When RbGdTe4 [P4/nbm] is calculated with PBEsol, the largest single-site spin moment (m$_{max}$) is 6.961 Bohr magnetons.
We ran PBEsol on monoclinic K1 O3 Pd1 Sm1 [C2/m] and found that its largest single-site spin moment (m$_{max}$) is 5.035 Bohr magnetons.
We ran r2SCAN on TiRuFeAl [F-43m] and found that its largest single-site spin moment (m$_{max}$) is 1.497 Bohr magnetons.
When vanadium-site Nb ($\mathrm{Nb_{V}}$) in cubic F$_{6}$HfV [Fm-3m] (on 1 of 4 sublattice sites) is calculated with r²SCAN+rVV10, the largest single-site spin moment (m$_{max}$) is 2.430 Bohr magnetons.
When orthorhombic MgMn$_{2}$O$_{4}$ [Fddd] is calculated with MS-PBEl, the largest single-site spin moment (m$_{max}$) is 3.635 Bohr magnetons.
When the (001) surface plane of tetragonal Br$_{2}$Cr [P4$_{2}$/mnm] (t$_{film}$ = 3.7 Å) is calculated with HISS, the largest single-site spin moment (m$_{max}$) is 3.584 Bohr magnetons.
When Mg6Cd9BiSe14 [Cm] is calculated with Hartree-Fock, the largest single-site spin moment (m$_{max}$) is 0.350 Bohr magnetons.
When orthorhombic CoO$_{3}$Te [Pnma] is calculated with rev-vdW-DF2 (remark: not the ground state), the largest single-site spin moment (m$_{max}$) is 2.560 Bohr magnetons.
When monoclinic La$_{2}$NaO$_{6}$Ru [P2$_{1}$/c] is calculated with PBEsol (remark: not the ground state), the largest single-site spin moment (m$_{max}$) is 1.623 Bohr magnetons. In the lab, La2NaO6Ru (P21/c) shows an ordered moment of 1.87 μB (monoclinic double perovskite, for Ru, 4 K, neutron powder diffraction).
When the (11-20) surface of TaVCrC2 [R3m] (7.4 Å film) is calculated with PBEsol (remark: doubtful), the largest single-site spin moment (m$_{max}$) is 1.133 Bohr magnetons.
When a 2D sheet of rhombohedral Ca$_{2}$I$_{6}$Mn [R-3] (1L) is calculated with HSE06, the largest single-site spin moment (m$_{max}$) is 4.554 Bohr magnetons.
When the (101) surface plane of tetragonal AgAu$_{4}$Mn [P4/mmm] (t$_{film}$ = 9.4 Å) is calculated with r2SCAN (remark: not the ground state), the largest single-site spin moment (m$_{max}$) is 4.355 Bohr magnetons.
We ran MGGAC on orthorhombic CuMoO$_{4}$ [Cmcm] and found that its largest single-site spin moment (m$_{max}$) is 0.738 Bohr magnetons.
When monoclinic Cl$_{2}$H$_{8}$MnN$_{4}$ [C2/m] is calculated with PBEsol, the largest single-site spin moment (m$_{max}$) is 4.314 Bohr magnetons.
When trigonal I$_{6}$Mg$_{2}$Mn [P-31m] is calculated with r²SCAN+rVV10, the largest single-site spin moment (m$_{max}$) is 4.631 Bohr magnetons.
We ran rev-vdW-DF2 on monoclinic Cl$_{4}$Cu [C2/m] and found that its largest single-site spin moment (m$_{max}$) is 0.470 Bohr magnetons and its median photon energy of the optical transitions is 6.691 eV.
When a 2D sheet of monoclinic Pt$_{3}$S$_{2}$Se$_{6}$V [Pm] (1L) is calculated with HSE06+D3(BJ), the largest single-site spin moment (m$_{max}$) is 1.329 Bohr magnetons.
When rhombohedral MoO$_{6}$Y$_{3}$ [R-3] is calculated with LDA+U, the largest single-site spin moment (m$_{max}$) is 2.326 Bohr magnetons.
We ran r²SCAN+rVV10 on BaCaCuBiO5 [P4mm] and found that its largest single-site spin moment (m$_{max}$) is 0.000 Bohr magnetons.
We ran HLE17 on orthorhombic O$_{8}$Ti$_{3}$V [C222] and found that its largest single-site spin moment (m$_{max}$) is 1.015 Bohr magnetons.
We ran PBEsol on rhombohedral BiFeO$_{3}$ [R-3] and found that its largest single-site spin moment (m$_{max}$) is 3.674 Bohr magnetons. When BiFeO3 (R3c) is measured, the ordered moment is 3.8 μB (for Fe, approximate).
We ran PBEsol on monoclinic Cl$_{6}$K$_{2}$Pu [C2/m] and found that its largest single-site spin moment (m$_{max}$) is 3.951 Bohr magnetons.
We ran HISS on tetragonal CCrHfN [P4/mmm] and found that its largest single-site spin moment (m$_{max}$) is 2.676 Bohr magnetons.
When tetragonal EuH$_{6}$Mg$_{2}$ [P4/mmm] is calculated with PBEsol, the largest single-site spin moment (m$_{max}$) is 6.656 Bohr magnetons.